Relaxed structures from a DFT study of interstitial Au in HfZrO4 (Cmmm)

They can include metastable forms and reference structures, such as a clean host or a free molecule. Learned potentials proposed many of the starting structures, and made any amorphous part.

A periodic cell (AuHf12O48Zr12, charge +1), relaxed in r2SCAN with forces of up to 0.19 eV/Å left:
73
Lattice="6.855 -6.8707 0 -6.855 -6.8707 0 0 0 -9.7154" pbc="T T T"
Hf 3.412 -10.273 -9.702
O 4.748 -6.901 -9.691
Hf 6.828 -6.895 -9.699
Hf 0.003 -6.819 -9.681
Hf 3.381 -3.478 -9.68
O -1.361 -3.401 -9.69
O -1.388 -10.268 -9.642
O -2.082 -6.897 -9.646
O 0.006 -12.404 -8.12
Zr 0.034 -10.289 -8.078
O -3.474 -8.994 -8.089
O 3.412 -8.995 -8.076
O 0.006 -8.176 -8.09
Zr -3.499 -6.88 -8.081
Zr 3.405 -6.886 -8.086
O -0.018 -5.525 -8.085
O -3.473 -4.765 -8.119
O 3.406 -4.774 -8.085
Zr -0.018 -3.412 -8.084
O -0.024 -1.304 -8.073
Hf -0.038 -13.682 -6.481
Hf -3.421 -10.301 -6.479
O -1.347 -10.307 -6.481
O -2.119 -6.862 -6.484
Hf -0.044 -6.871 -6.48
O 2.041 -6.867 -6.482
O -4.807 -6.842 -6.451
O 4.74 -6.821 -6.476
Hf -3.429 -3.485 -6.48
O -1.353 -3.475 -6.475
O 1.347 -3.432 -6.482
O 1.341 -10.327 -6.45
Zr -0.029 -10.299 -4.854
O -3.416 -8.991 -4.873
O 3.45 -8.955 -4.93
O -0.048 -8.18 -4.872
Zr -3.437 -6.876 -4.858
Zr 3.361 -6.843 -4.88
Zr 0.028 -3.456 -4.879
O -0.063 -1.343 -4.93
O -0.028 -12.436 -4.806
O -0.017 -5.544 -4.846
O 3.404 -4.756 -4.846
O -3.436 -4.733 -4.807
O -1.376 -10.296 -3.251
Hf 3.508 -10.134 -3.286
O 1.322 -10.005 -3.262
O -4.796 -7.166 -3.27
O 4.709 -6.971 -3.264
O -2.091 -6.879 -3.254
Hf -0.006 -6.865 -3.251
O -1.321 -3.323 -3.266
Hf -0.12 -0.166 -3.283
O 2.053 -6.878 -3.223
O 1.333 -3.42 -3.223
Hf 3.391 -3.438 -3.249
Au 1.701 -12.015 -2.349
O -0.295 -12.425 -1.601
Zr -0.186 -10.168 -1.567
O -3.348 -9.033 -1.592
O 3.416 -8.967 -1.594
O -0.118 -8.135 -1.591
Zr -3.286 -7.001 -1.571
Zr 3.418 -6.851 -1.604
O -0.032 -5.533 -1.624
O 3.419 -4.765 -1.621
O -3.164 -4.745 -1.609
Zr -0.034 -3.449 -1.604
O -0.03 -1.332 -1.594
O 1.306 -10.256 -0.022
O -4.773 -6.917 -0.023
O 2.062 -6.862 -0.005
O 1.323 -3.433 -0.006

A periodic cell (AuHf12O48Zr12, charge -1), relaxed in r2SCAN with forces of up to 0.12 eV/Å left:
73
Lattice="6.855 -6.8707 0 -6.855 -6.8707 0 0 0 -9.7154" pbc="T T T"
O -1.351 -10.359 -9.656
Hf -3.436 -10.296 -9.711
Hf -0.039 -6.841 -9.714
O 4.772 -6.82 -9.66
Hf -3.392 -3.463 -9.714
Hf 0 -0.011 -9.711
O -2.125 -6.725 -9.629
O -1.307 -3.575 -9.625
O 0.046 -12.44 -8.087
Zr 0.064 -10.319 -8.094
O -3.434 -8.955 -8.126
O 3.41 -8.973 -8.122
O 0.011 -8.203 -8.123
Zr 3.363 -6.855 -8.098
Zr -3.5 -6.834 -8.088
O 3.374 -4.734 -8.085
Zr 0.067 -3.47 -8.085
O 0.007 -1.349 -8.123
O 0.012 -5.556 -8.048
O -3.442 -4.748 -8.047
Hf -3.385 -10.258 -6.49
O -1.328 -10.296 -6.528
O 1.364 -10.285 -6.452
Hf 3.455 -10.256 -6.48
O -2.116 -6.918 -6.494
Hf -0.032 -6.918 -6.481
O 2.06 -6.89 -6.454
O 4.753 -6.879 -6.527
Hf 6.808 -6.912 -6.49
O -1.315 -3.388 -6.493
O -4.813 -6.875 -6.449
O 1.382 -3.424 -6.448
O -0.121 -12.456 -4.928
Zr -0.019 -10.332 -4.857
O 3.476 -8.973 -4.861
O -0.05 -8.2 -4.859
Zr -3.45 -6.873 -4.862
Zr 3.439 -6.838 -4.861
O -0.056 -5.542 -4.916
O -3.376 -4.76 -4.913
O 3.555 -4.718 -4.933
Zr 0.019 -3.429 -4.862
O -3.437 -8.979 -4.828
O 0.003 -1.325 -4.831
O 1.307 -10.801 -3.37
O 2.115 -6.354 -3.38
Hf 0.031 -13.68 -3.252
O -2.094 -6.78 -3.284
Hf -0.029 -6.771 -3.263
Hf -3.398 -3.526 -3.262
O -1.336 -3.523 -3.284
Hf 3.39 -3.5 -3.252
O -1.367 -10.305 -3.245
O -4.763 -6.863 -3.214
O 4.788 -6.872 -3.247
O 1.33 -3.439 -3.213
Au 1.707 -8.59 -2.438
O -0.086 -12.432 -1.59
Zr -0.101 -10.343 -1.595
O -3.423 -8.994 -1.639
Zr -3.338 -6.908 -1.607
Zr 3.513 -6.84 -1.602
O -0.005 -5.526 -1.616
O -3.427 -4.777 -1.616
O 3.509 -4.745 -1.589
Zr -0.096 -3.396 -1.606
O -0.008 -1.312 -1.638
O 3.94 -9.035 -1.49
O -0.511 -8.144 -1.486
O 1.359 -10.352 -0.008
O -4.78 -6.88 -0.043
O 2.062 -6.822 -0.003
O 1.346 -3.427 -0.043

A periodic cell (AuHf24O96Zr24, charge -3), relaxed in r2SCAN with forces of up to 0.11 eV/Å left:
145
Lattice="-13.71 0 0 -6.855 -6.8707 9.7154 -6.855 6.8707 9.7154" pbc="T T T"
O -11.623 0.023 0.036
O -2.116 0.016 0.038
Zr -10.01 0.107 1.606
Zr -3.756 0.095 1.616
O -8.042 1.079 1.664
O -5.735 1.164 1.714
Hf -6.872 0.013 3.134
Hf -13.712 0.012 3.223
O -15.818 0.07 3.192
O -11.609 0.051 3.179
O -8.966 -0.254 3.419
O -4.767 -0.27 3.409
Zr -6.854 -3.388 4.843
O -13.718 -1.324 4.841
Zr -17.063 -0.064 4.839
Zr -10.376 -0.004 4.832
O -6.848 1.363 4.795
O -17.11 2.085 4.844
Zr -13.713 -3.464 4.925
O -17.058 -2.148 4.881
O -10.372 -2.121 4.892
O -6.863 -1.302 4.859
O -13.691 1.317 4.859
O -10.305 2.124 4.858
Zr -13.623 3.41 4.881
Zr -7.043 3.431 4.876
O -8.215 -3.425 6.445
Hf -6.859 0.028 6.418
O -4.774 0.045 6.448
O -5.537 3.453 6.427
Hf -17.119 -3.47 6.473
O -15.071 -3.471 6.477
O -12.357 -3.459 6.481
Hf -10.318 -3.448 6.478
O -5.514 -3.432 6.456
O -15.782 -0.006 6.508
Hf -13.717 -0.039 6.518
O -11.646 -0.009 6.518
O -8.944 0.059 6.463
Hf -17.165 3.443 6.46
O -15.049 3.414 6.456
Hf -10.299 3.434 6.484
O -8.224 3.442 6.535
O -12.351 3.457 6.504
O -17.192 -2.086 8.042
O -6.861 -5.527 8.094
O -17.16 -4.753 8.108
O -10.27 -4.742 8.115
Zr -6.895 -3.407 8.055
O -10.222 -2.09 8.074
O -13.71 -1.333 8.092
O -6.866 -1.287 8.051
Zr -17.167 0.026 8.071
Zr -10.269 0.025 8.08
O -13.708 1.317 8.091
O -6.833 1.357 8.078
O -17.149 2.136 8.092
O -10.3 2.129 8.104
Zr -13.748 3.45 8.114
Zr -6.804 3.465 8.116
O -17.222 4.745 8.051
O -10.231 4.76 8.068
O -13.728 5.513 8.08
O -6.855 5.575 8.088
Zr -13.702 -3.575 8.22
O -15.814 6.703 9.504
O -11.646 6.736 9.538
O -19.228 -3.365 9.639
Hf -6.875 -6.844 9.731
Hf -13.733 -6.667 9.735
Hf -17.159 -3.361 9.691
Hf -10.264 -3.365 9.719
O -8.154 -3.409 9.704
O -15.161 -3.261 9.678
O -12.285 -3.305 9.721
Hf -13.719 -0.069 9.713
O -18.493 0.024 9.704
O -15.815 0.032 9.689
O -11.618 -0.025 9.73
O -8.922 0.047 9.697
Hf -6.851 0.026 9.682
O -15.074 3.437 9.713
O -12.359 3.434 9.703
O -19.218 3.459 9.734
Hf -17.139 3.493 9.72
Hf -10.28 3.5 9.712
O -8.193 3.456 9.706
Zr -13.822 -3.99 11.132
O -20.555 -5.517 11.325
O -17.278 -4.699 11.293
O -10.121 -4.736 11.315
Zr -20.456 -3.409 11.281
O -17.187 -2.063 11.341
O -10.079 -2.074 11.333
O -20.543 -1.305 11.299
O -13.833 -1.246 11.344
Zr -10.253 0.035 11.315
Zr -17.129 0.05 11.314
O -20.568 1.342 11.306
O -13.721 1.362 11.309
O -10.258 2.142 11.321
O -17.162 2.158 11.327
Zr -13.702 3.47 11.321
O -17.106 4.804 11.321
O -10.323 4.794 11.328
O -13.703 5.531 11.301
O -20.577 5.559 11.333
Zr -20.582 3.457 11.364
Au -12.273 -2.498 12.673
O -15.105 -3.545 12.946
O -21.747 -3.404 12.941
Hf -17.128 -3.406 12.93
O -22.633 0.04 12.932
Hf -20.556 0.02 12.936
O -18.49 0.023 12.93
O -11.639 0.005 12.928
O -15.828 0.074 12.943
Hf -13.783 0.074 12.912
O -19.225 3.446 12.95
O -12.361 3.444 12.947
Hf -17.148 3.505 12.948
O -15.063 3.451 12.946
Hf -10.28 3.468 12.938
Hf -9.977 -3.573 12.977
O -19.187 -3.429 12.96
O -21.915 3.437 12.957
O -20.546 -1.354 14.498
O -20.562 1.305 14.547
O -10.299 2.103 14.545
O -23.829 -2.129 14.566
O -17.112 -2.103 14.57
O -13.866 -1.283 14.587
Zr -23.95 -0.006 14.564
Zr -17.184 0.027 14.579
O -13.713 1.364 14.567
O -17.142 2.129 14.55
O -11.66 -0.029 16.108
Hf -20.58 -0.118 16.194
O -22.673 -0.006 16.18
O -18.48 -0.03 16.172
Hf -13.729 0.032 16.159
O -15.796 0.054 16.154
O -20.552 1.279 17.614
Zr -24.104 0.002 17.816
Zr -17.066 0.015 17.823

A periodic cell (AuHf24O96Zr24, charge -3), relaxed in r2SCAN:
145
Lattice="-13.71 0 0 -6.855 -6.8707 9.7154 -6.855 6.8707 9.7154" pbc="T T T"
O -8.931 0.016 0.024
Zr -10.317 -0.022 1.612
Zr -3.495 0.001 1.626
O -8.971 -0.069 3.202
O -15.804 -0.022 3.219
Hf -13.732 -0.014 3.247
O -11.643 -0.006 3.245
Hf -6.881 -0.035 3.248
O -4.787 0.049 3.289
O -17.066 -2.091 4.829
O -10.289 -2.138 4.846
O -6.897 -1.378 4.846
Zr -10.286 -0.022 4.844
O -7.063 1.26 4.764
O -17.011 2.154 4.84
O -13.689 -1.343 4.863
Zr -17.117 0.043 4.864
O -13.69 1.311 4.883
O -10.32 2.087 4.875
Zr -13.581 3.43 4.867
Zr -6.781 3.395 5.008
O -15.026 3.634 6.327
O -4.756 -0.29 6.419
O -15.742 0.005 6.45
Hf -6.903 -0.025 6.441
O -12.356 -3.452 6.502
O -8.202 -3.458 6.495
O -15.041 -3.429 6.495
Hf -10.279 -3.446 6.475
O -5.484 -3.429 6.487
Hf -17.125 -3.312 6.499
O -8.958 -0.076 6.455
Hf -13.646 -0.038 6.485
O -11.596 -0.047 6.495
Hf -10.342 3.426 6.502
O -8.29 3.467 6.479
Hf -17.034 3.635 6.471
O -5.774 4.551 6.475
O -12.417 3.39 6.554
Au -5.1 1.897 7.118
O -13.706 -5.585 8.097
O -6.823 -5.589 8.071
O -10.264 -4.773 8.094
O -17.093 -4.7 8.1
Zr -13.713 -3.482 8.133
Zr -6.832 -3.509 8.096
O -17.061 -2.062 8.138
O -10.274 -2.132 8.105
O -13.709 -1.361 8.103
O -6.867 -1.367 8.097
Zr -10.207 -0.013 8.122
Zr -16.954 0.124 8.113
O -13.65 1.262 8.105
O -10.282 2.081 8.107
Zr -6.87 3.496 8.082
O -10.298 4.748 8.123
O -17.115 4.83 8.126
O -13.759 5.499 8.104
O -7.188 1.251 8.229
O -16.135 2.328 8.194
Zr -14.054 3.305 8.154
O -7.104 5.578 8.287
O -18.489 -6.852 9.689
Hf -6.87 -6.795 9.733
O -12.349 -3.46 9.727
O -8.19 -3.47 9.726
O -19.197 -3.437 9.72
Hf -17.112 -3.392 9.732
Hf -10.278 -3.449 9.719
Hf -20.551 -0.053 9.701
Hf -13.667 -0.06 9.742
O -18.45 0.002 9.693
O -11.601 -0.029 9.711
Hf -17.148 3.422 9.679
O -12.422 3.37 9.661
Hf -10.332 3.412 9.714
Hf -13.699 6.811 9.712
O -8.964 -6.786 9.789
O -15.032 -3.448 9.761
O -8.949 -0.104 9.788
O -15.745 -0.016 9.795
O -8.263 3.412 9.781
O -19.221 3.55 9.803
O -15.057 3.679 9.941
O -13.694 -5.576 11.323
O -17.134 -4.768 11.329
O -10.296 -4.759 11.348
O -10.287 -2.122 11.336
Zr -17.178 -0.001 11.339
O -20.533 1.313 11.331
O -13.677 1.319 11.292
O -17.157 2.111 11.299
Zr -20.584 3.442 11.311
Zr -13.613 3.434 11.347
O -17.159 4.748 11.34
O -10.352 4.755 11.339
O -13.603 5.539 11.342
O -20.557 -5.527 11.393
Zr -13.683 -3.47 11.421
Zr -20.557 -3.422 11.354
O -17.122 -2.112 11.369
O -20.544 -1.332 11.38
O -13.66 -1.347 11.354
Zr -10.3 -0.014 11.357
O -10.319 2.102 11.352
O -20.575 5.568 11.36
O -19.178 -3.451 12.926
O -15.81 0.08 12.925
Hf -17.125 3.415 12.929
Hf -17.076 -3.471 12.965
O -15.045 -3.491 12.967
O -12.332 -3.487 13.019
O -21.874 -3.417 12.961
Hf -10.245 -3.435 12.963
O -22.633 0.033 12.958
Hf -20.547 0.028 12.958
O -18.472 0.018 12.979
Hf -13.729 0.044 12.966
O -11.626 0.014 12.989
O -21.906 3.424 12.978
O -19.211 3.402 12.976
O -15.042 3.37 12.965
O -12.335 3.414 13.025
Hf -10.259 3.442 12.969
O -13.932 -1.343 14.382
O -10.278 -2.052 14.527
O -17.19 -2.132 14.572
O -20.48 -1.317 14.551
Zr -17.08 -0.017 14.587
Zr -23.968 0.081 14.581
O -20.565 1.309 14.61
O -13.668 1.254 14.63
O -17.129 2.096 14.588
O -23.956 2.157 14.606
Zr -13.72 3.346 14.598
Zr -20.546 3.407 14.583
Hf -13.593 -0.369 16.179
Hf -20.518 -0.077 16.211
O -15.747 -0.073 16.189
O -22.618 -0.016 16.191
O -18.444 -0.006 16.216
O -11.579 0.106 16.206
Zr -17.044 -0.016 17.813
Zr -23.952 0.088 17.819
O -18.479 -0.01 19.398

A periodic cell (AuHf24O96Zr24, charge -3), relaxed in r2SCAN:
145
Lattice="-13.71 0 0 -6.855 -6.8707 9.7154 -6.855 6.8707 9.7154" pbc="T T T"
O -2.086 -0.012 0.017
Zr -10.36 0.002 1.624
Zr -3.473 0.009 1.608
Hf -13.749 0.038 3.241
O -8.96 0.038 3.211
Hf -6.89 0.023 3.238
O -4.8 0.006 3.24
O -15.841 0.072 3.194
O -11.655 -0.049 3.285
O -10.134 -2.148 4.81
O -13.954 -1.246 4.754
Zr -3.441 0.019 4.838
O -13.776 1.392 4.83
O -10.204 2.095 4.814
O -3.439 2.139 4.848
Zr -6.742 -3.421 4.861
O -3.471 -2.086 4.866
O -6.851 -1.304 4.872
Zr -10.277 -0.051 4.861
O -6.845 1.35 4.856
Zr -13.661 -3.39 4.987
O -8.179 -3.61 6.337
O -8.902 0.002 6.449
Hf -13.782 0.059 6.433
O -11.636 0.351 6.399
O -12.633 -4.537 6.457
Hf -10.186 -3.633 6.483
O -15.154 -3.468 6.471
Hf -17.202 -3.424 6.496
O -5.57 -3.387 6.547
Hf -6.811 0.043 6.476
O -4.758 0.044 6.486
O -15.833 0.088 6.455
Hf -10.277 3.304 6.485
Hf -17.141 3.447 6.477
O -12.346 3.435 6.479
O -8.193 3.431 6.486
O -15.063 3.463 6.49
O -5.508 3.459 6.493
Au -11.966 -1.867 6.991
O -6.906 -5.496 8.095
O -10.277 -4.832 8.126
O -17.161 -4.744 8.117
Zr -13.705 -3.462 8.053
O -17.142 -2.077 8.098
O -6.82 -1.262 8.097
Zr -10.136 -0.119 8.098
Zr -17.089 0.016 8.116
O -13.736 1.379 8.097
O -6.86 1.364 8.096
O -17.141 2.137 8.102
O -10.217 2.064 8.133
Zr -13.694 3.522 8.09
Zr -6.868 3.486 8.122
O -10.247 4.699 8.089
O -17.126 4.779 8.089
O -13.687 5.602 8.062
O -6.859 5.588 8.091
Zr -7.187 -3.307 8.152
O -9.347 -2.332 8.216
O -14.048 -1.244 8.214
O -13.943 -5.556 8.284
Hf -6.854 -6.807 9.707
O -19.273 -3.364 9.652
Hf -17.176 -3.407 9.707
Hf -10.273 -3.447 9.708
O -18.473 0.029 9.706
O -11.608 -0.042 9.669
Hf -20.545 0.063 9.735
Hf -13.715 0.05 9.69
O -12.35 3.447 9.711
Hf -10.266 3.392 9.721
O -19.212 3.467 9.719
Hf -17.14 3.457 9.717
O -15.052 3.481 9.719
Hf -13.736 6.808 9.722
O -12.346 -3.482 9.773
O -15.11 -3.403 9.768
O -8.905 0.018 9.783
O -15.818 0.103 9.778
O -8.186 3.451 9.753
O -15.828 6.801 9.781
O -8.187 -3.685 9.934
O -13.71 -5.553 11.348
O -20.46 -5.534 11.335
O -17.212 -4.749 11.33
Zr -20.453 -3.431 11.344
Zr -13.721 -3.431 11.293
O -17.179 -2.097 11.344
O -10.294 -2.117 11.307
O -20.54 -1.316 11.286
O -13.689 -1.305 11.328
Zr -17.168 0.017 11.349
Zr -10.33 -0.008 11.327
O -20.526 1.351 11.345
O -17.151 2.124 11.323
Zr -13.709 3.43 11.347
O -17.157 4.763 11.344
O -10.287 4.764 11.322
O -20.561 5.58 11.314
O -10.302 -4.756 11.351
O -13.687 1.338 11.367
O -10.285 2.107 11.356
Zr -20.544 3.474 11.409
O -13.716 5.536 11.385
Hf -10.268 -3.414 12.941
O -22.674 -0.076 12.911
O -15.787 -0.025 12.948
Hf -13.699 -0.015 12.95
O -12.333 3.459 12.923
O -21.895 -3.364 12.956
O -19.189 -3.407 13.025
Hf -17.11 -3.439 12.962
O -15.047 -3.413 12.958
O -12.355 -3.397 12.969
Hf -20.592 -0.04 12.959
O -18.49 -0.007 12.985
O -11.624 -0.016 12.973
Hf -17.108 3.43 12.962
O -15.024 3.409 12.95
O -21.913 3.497 12.952
O -19.196 3.492 13.011
Hf -10.234 3.464 12.956
O -20.803 1.349 14.373
O -13.64 1.325 14.549
O -17.133 2.056 14.527
Zr -13.696 -3.4 14.571
Zr -20.581 -3.332 14.592
O -17.103 -2.153 14.6
O -23.983 -2.094 14.587
O -13.718 -1.303 14.6
O -20.534 -1.244 14.624
Zr -17.118 -0.075 14.575
Zr -23.937 0.021 14.58
O -10.341 2.132 14.565
O -18.444 -0.098 16.198
O -15.771 0.02 16.188
O -11.596 0.009 16.205
O -22.61 0.084 16.187
Hf -13.671 0.078 16.203
Hf -20.457 0.386 16.175
Zr -17.109 -0.093 17.812
Zr -23.915 0.022 17.807
O -25.343 0.011 19.394
O -18.497 -0.019 19.4

A periodic cell (AuHf12O48Zr12, charge -2, atomic moments summing to 0.8 μB), relaxed in r2SCAN with forces of up to 0.21 eV/Å left:
73
Lattice="6.855 -6.8707 0 -6.855 -6.8707 0 0 0 -9.7154" pbc="T T T"
Hf -3.364 -10.276 -9.707
Hf -0.037 -6.877 -9.71
O 4.755 -6.924 -9.665
Hf 6.794 -6.877 -9.711
O -2.14 -6.823 -9.667
O -1.283 -3.485 -9.668
O -1.286 -10.29 -9.628
O 0.055 -12.42 -8.097
Zr 0.132 -10.303 -8.102
O -3.409 -8.956 -8.103
O 3.409 -9.016 -8.103
O 0.028 -8.193 -8.1
Zr 3.385 -6.88 -8.093
Zr -3.493 -6.848 -8.094
O 0.002 -5.548 -8.087
O -3.463 -4.775 -8.097
O 3.387 -4.769 -8.099
Zr 0.089 -3.46 -8.098
O 0.016 -1.344 -8.1
O -1.278 -10.28 -6.565
Hf -3.354 -10.278 -6.494
O -4.817 -6.917 -6.456
O -2.135 -6.87 -6.513
Hf -0.035 -6.891 -6.485
O 4.75 -6.933 -6.514
Hf 6.786 -6.882 -6.486
O -1.282 -3.467 -6.524
Hf -3.373 -3.45 -6.469
O 1.396 -3.436 -6.45
O 1.39 -10.264 -6.405
O 2.043 -6.945 -6.43
O 3.699 -4.789 -5.075
O -0.053 -12.419 -4.919
O 3.69 -9.074 -4.91
O -0.303 -8.174 -4.947
Zr -3.467 -6.996 -4.875
O 0.004 -5.52 -4.903
O -3.37 -4.841 -4.904
Zr 0.021 -3.369 -4.879
Zr -0.062 -10.277 -4.85
O -3.435 -9.068 -4.82
Zr 3.387 -6.885 -4.782
O -0.001 -1.303 -4.846
O 1.378 -10.723 -3.263
O 2.427 -5.736 -3.256
Hf 3.349 -3.824 -3.251
Hf -3.333 -3.607 -3.253
O -1.282 -3.593 -3.25
Hf 0.004 -13.638 -3.24
O -1.383 -10.428 -3.248
O -4.778 -6.887 -3.235
O 4.847 -6.885 -3.242
O -2.137 -6.832 -3.247
Hf -0.159 -6.66 -3.244
O 1.335 -3.347 -3.239
Au 1.693 -8.414 -3.112
O -3.433 -9.062 -1.659
Zr 3.399 -6.862 -1.682
O -0.054 -12.417 -1.567
Zr -0.081 -10.273 -1.636
O 3.731 -9.083 -1.575
Zr -3.448 -6.997 -1.6
O 0.008 -5.517 -1.586
O -3.38 -4.836 -1.596
Zr 0.004 -3.366 -1.607
O -0.007 -1.303 -1.634
O -0.388 -8.169 -1.489
O 3.691 -4.779 -1.423
O 1.387 -10.264 -0.087
O -4.811 -6.92 -0.025
O 2.043 -6.934 -0.032
Hf -3.376 -3.457 -0.022
O 1.388 -3.439 -0.036

A periodic cell (AuHf12O48Zr12, charge -2, atomic moments summing to 0.7 μB), relaxed in r2SCAN with forces of up to 0.19 eV/Å left:
73
Lattice="6.855 -6.8707 0 -6.855 -6.8707 0 0 0 -9.7154" pbc="T T T"
O 1.288 -10.365 -9.679
Hf 3.376 -10.355 -9.7
Hf -6.801 -6.87 -9.681
Hf 0.027 -6.891 -9.692
O 2.121 -6.897 -9.655
O 1.31 -3.529 -9.684
Hf 3.343 -3.477 -9.696
O -4.727 -6.857 -9.612
O -0.014 -12.411 -8.074
Zr -0.103 -10.303 -8.093
O -3.375 -9.009 -8.088
O 3.42 -9.002 -8.111
O -0.07 -8.227 -8.092
Zr -3.314 -6.887 -8.061
Zr 3.499 -6.915 -8.081
O -0.035 -5.597 -8.057
O -3.409 -4.777 -8.076
O 3.446 -4.798 -8.07
Zr -0.054 -3.468 -8.099
O -0.054 -1.349 -8.08
O 1.279 -10.213 -6.566
O -4.751 -6.872 -6.561
Hf 3.38 -10.32 -6.473
O 2.119 -6.962 -6.521
Hf -6.829 -6.855 -6.475
O -1.394 -3.475 -6.47
O 1.335 -3.495 -6.533
Hf 3.384 -3.452 -6.46
O -1.369 -10.382 -6.415
O -2.067 -6.859 -6.376
Hf 0.029 -6.935 -6.431
O 4.787 -6.889 -6.42
O -3.99 -4.699 -4.979
O 0.232 -1.343 -5.015
Zr 0.076 -10.463 -4.866
O -3.485 -8.992 -4.887
O 3.423 -8.964 -4.876
Zr 3.385 -6.822 -4.852
O 0.327 -5.677 -4.889
O -0.023 -12.515 -4.8
O 0.027 -8.292 -4.849
Zr -3.566 -6.841 -4.834
O 3.395 -4.756 -4.828
Zr -0.003 -3.418 -4.813
Au -1.709 -5.041 -3.687
O -1.335 -10.339 -3.251
O 1.319 -10.253 -3.177
Hf -3.411 -10.226 -3.228
Hf 3.332 -10.143 -3.221
Hf 0.064 -7.082 -3.177
O -4.826 -6.973 -3.196
O 2.116 -7.04 -3.196
O 4.737 -6.807 -3.231
O 1.408 -3.434 -3.219
O -1.082 -2.358 -3.188
Hf -0.114 -0.406 -3.196
O -2.087 -7.28 -3.124
Zr -0.064 -3.49 -1.702
O -0.027 -12.529 -1.647
Zr -0.054 -10.455 -1.603
O 3.411 -8.978 -1.553
Zr -3.502 -6.884 -1.594
Zr 3.429 -6.834 -1.581
O 0.192 -5.661 -1.568
O -3.615 -4.765 -1.57
O 3.42 -4.764 -1.627
O -3.495 -9.013 -1.54
O 0.043 -8.293 -1.534
O 0.243 -1.378 -1.395
O -1.404 -10.374 -0.024
O -2.059 -6.851 -0.038
O 4.805 -6.893 -0.012
O -1.391 -3.53 -0.043

A periodic cell (AuHf12O48Zr12, charge -2, atomic moments summing to 0.8 μB), relaxed in r2SCAN with forces of up to 0.11 eV/Å left:
73
Lattice="6.855 -6.8707 0 -6.855 -6.8707 0 0 0 -9.7154" pbc="T T T"
O 1.411 -10.255 -9.702
Hf -3.32 -10.248 -9.712
Hf 3.493 -10.198 -9.708
O -2.044 -6.965 -9.713
O -4.769 -6.86 -9.7
O 2.13 -6.934 -9.71
O -1.284 -3.358 -9.713
O 1.431 -3.434 -9.703
Hf 0.009 -0.044 -9.71
O 0.051 -5.56 -8.158
O -3.378 -4.734 -8.193
O 3.545 -4.716 -8.154
O 0.039 -12.454 -8.116
Zr 0.095 -10.322 -8.081
O -3.396 -8.968 -8.054
Zr -3.44 -6.852 -8.096
Zr 3.468 -6.847 -8.076
Zr 0.075 -3.481 -8.103
O 0.09 -1.353 -8.075
O 3.43 -8.978 -8.003
O 0.083 -8.212 -8.05
O -2.031 -6.601 -6.67
O 2.167 -6.509 -6.606
O 1.398 -10.591 -6.521
O -1.343 -10.312 -6.548
Hf -6.721 -6.888 -6.481
O 4.871 -6.889 -6.503
Hf -3.382 -3.576 -6.481
O -1.292 -3.523 -6.537
O 1.365 -3.46 -6.453
Hf 3.403 -3.476 -6.493
O -4.671 -6.898 -6.431
Hf 0.017 -6.85 -6.449
Au 1.489 -8.49 -4.952
O -3.466 -9.035 -4.859
Zr 3.592 -6.822 -4.851
O 0.063 -5.492 -4.858
Zr -0.066 -3.428 -4.851
O 0.039 -1.345 -4.856
O 0.017 -12.473 -4.849
Zr -0.255 -10.437 -4.842
O 3.796 -9.105 -4.837
O -1.085 -7.874 -4.821
Zr -3.019 -6.988 -4.838
O -3.316 -4.841 -4.847
O 3.602 -4.734 -4.845
O -4.662 -6.911 -3.283
Hf 0.03 -6.871 -3.275
O 1.365 -3.456 -3.256
O 1.389 -10.527 -3.215
Hf -6.721 -6.905 -3.226
O 4.877 -6.875 -3.193
Hf -3.38 -3.565 -3.224
O -1.292 -3.522 -3.159
Hf 3.408 -3.458 -3.212
O -1.343 -10.32 -3.136
O 2.16 -6.57 -3.116
O -2.032 -6.569 -3.014
O 3.436 -8.98 -1.692
O 0.088 -8.217 -1.673
O 0.07 -12.456 -1.598
Zr 0.108 -10.332 -1.616
O -3.398 -8.963 -1.649
Zr 3.467 -6.853 -1.629
Zr -3.441 -6.84 -1.601
O 0.065 -5.565 -1.561
O 3.507 -4.717 -1.562
Zr 0.085 -3.491 -1.6
O 0.097 -1.358 -1.63
O -3.421 -4.73 -1.506
O -1.261 -10.279 -0.003
Hf 0.034 -6.925 0
O 4.833 -6.91 -0.002
